First-principles data

Si₂CO₆ (C2, monoclinic), +2% [010] uniaxial strain by PBE+D3 => calculated band gap E_g 6.06 eV
cubic STO, +1% biaxial strain parallel to (001), zero out-of-plane strain by GGA-PBEsol => calculated band gap E_g 1.72 eV; vs experiment: unstrained SrTiO3 (perovskite, Pm-3m): band gap = 3.27 eV